{"formula": "tetragonal CoPd4Zn", "sg": "P4/mmm, #123", "case": "pressure: 12 GPa", "xc": "v2-sregTM", "calculated band gap Eg [eV]": 0.00}
{"formula": "Au3Ni4", "sg": "C2/m", "case": "on the lattice of Rh3Ni4", "xc": "GGA-PBEsol", "net magnetization [Bohr magnetons per atom]": 0.18}
{"formula": "rhombohedral KBiHf2O6", "sg": "R3, #146", "xc": "GGA-PBEsol", "remark": "doubtful: two programs disagree under PBEsol", "Poisson's ratio νH in the Hill approximation": 0.245, "polycrystalline longitudinal elastic wave velocity vl [km/s]": 5.133}
{"formula": "tetragonal Cu3AsTe4", "sg": "I-42m, #121", "case": "under +4.5% shear between [110] and [001]", "xc": "r²SCAN", "electronic density of states near the Fermi level (within about 0.2 eV) [states/eV per atom]": 0.339, "strain energy [meV per atom]": 4.938, "stress in shear [GPa]": 1.303}
{"formula": "rock-salt YS", "sg": "Fm-3m", "xc": "DFT-LDA", "electronic density of states near the Fermi level (within about 0.2 eV) [states/eV per atom]": 0.428, "average Fermi velocity [10⁵ m/s]": 9.172}
{"formula": "trigonal SrNb2S6", "sg": "P-31m, #162", "xc": "GGA-PBEsol", "lowest Γ-point phonon frequency excluding acoustic modes (imaginary reported as negative) [cm-1]": -107.6, "onset of the high-absorption region (α ≥ 10/μm) [eV]": 1.124, "589 nm reflectivity [%]": 38.28, "RI at 589 nm": 3.417, "extinction coefficient at 589 nm": 1.624, "RI at 193 nm": 1.536}
{"formula": "rhombohedral CdCr2SnO6", "sg": "R3, #146", "xc": "GGA-PBEsol", "remark": "doubtful", "hole eff. mass (directional harmonic avg.) [mₑ]": 3.047}
{"formula": "rhombohedral Sb2S3", "sg": "R-3c, #167", "case": "pressure: 0.5 GPa", "xc": "GLLB-SC", "hole eff. mass (directional harmonic avg.) [mₑ]": 0.878}
{"formula": "rhombohedral Sb2Te3", "sg": "R-3c, #167", "case": "ε_[1-100] = -1%, uniaxial", "xc": "GGA-PBEsol", "strain energy [meV per atom]": -1.286, "uniaxial stress σ (positive in tension) [GPa]": 0.307}
{"formula": "monoclinic Ba2LaRhO6", "sg": "C2/m, #12", "xc": "HSE", "highest spin moment of any atom [μB]": 1.291}
{"formula": "cubic Sc6LuGaO", "sg": "F-43m, #216", "xc": "rMS-RPBEl", "electronic density of states near the Fermi level (within about 0.2 eV) [states/eV per atom]": 0.731}
{"formula": "orthorhombic Y2CoRu2", "sg": "Immm, #71", "xc": "MACE-MPA-0 (machine-learned potential)", "cell volume per atom [Å³/atom]": 19.7}
{"formula": "orthorhombic AgBiSb2Te4", "sg": "Pmmm, #47", "xc": "HSE", "remark": "doubtful", "electronic density of states near the Fermi level (within about 0.4 eV) [states/eV per atom]": 0.439}
{"formula": "rhombohedral MoCo3Si4", "sg": "R3, #146", "xc": "MACE-MPA-0 (machine-learned potential)", "bulk modulus K [GPa]": 204}
{"formula": "triclinic C4H5N3O2", "sg": "P1, #1", "case": "pressure: 4.5 GPa", "xc": "RS-DDH", "calculated lowest direct bandgap [eV]": 4.067}
{"formula": "rhombohedral Mg4Pt2PdIn", "sg": "R-3m, #166", "xc": "r²SCAN", "cell volume per atom [Å³/atom]": 16.8}
{"formula": "tetragonal Mn3P", "sg": "I-4, #82", "case": "ε_[001] = +0.8%, uniaxial", "xc": "GGA-PBEsol", "average lateral strain [%]": -0.231}
{"formula": "pyrite-type GeN2", "sg": "Pa-3, #205", "case": "biaxially strained by +1% in the (001) plane", "xc": "PET-OMAD-S (machine-learned potential)", "strain energy [meV per atom]": 2.895, "average in-plane stress (σxx + σyy)/2 (tensile > 0) [GPa]": 5.421}
{"formula": "tetragonal Fe7Ni", "sg": "I4/mmm, #139", "xc": "SevenNet-0 (machine-learned potential)", "GH [GPa]": 49.32, "Hill Young's modulus EH [GPa]": 127.8, "C11 [GPa]": 221.9, "C12 [GPa]": 7.66, "C13 [GPa]": 92.16, "C33 [GPa]": 116.8}
{"formula": "Cu2HgSiS2TeSe", "sg": "P1", "case": "-3% biaxial strain in the (001) plane", "xc": "GGA-PBEsol", "average electron effective mass [mₑ]": 0.08}
{"formula": "trigonal RbTlZn2P2", "sg": "P-3m1, #164", "xc": "HSE12", "calculated band gap Eg [eV]": 1.22}
{"formula": "rhombohedral MnCu2TeO6", "sg": "R3, #146", "xc": "GGA-PBEsol", "E_form [eV per atom]": -0.94}
{"formula": "orthorhombic TiCu3Al8", "sg": "C222, #21", "xc": "GGA-PBEsol", "cell volume per atom [Å³/atom]": 15.6}
{"formula": "rhombohedral Ca2Hf7O16", "sg": "R-3, #148", "xc": "r²SCAN", "a-axis length [Å]": 6.304, "lattice constant c [Å]": 26.29, "crystal density [g/cm3]": 8.733, "mean nearest-neighbour distance [Å]": 2.086, "expt.": "a = 6.329, c = 26.396 Å (diffraction), density = 8.346 g/cm³ (powder)"}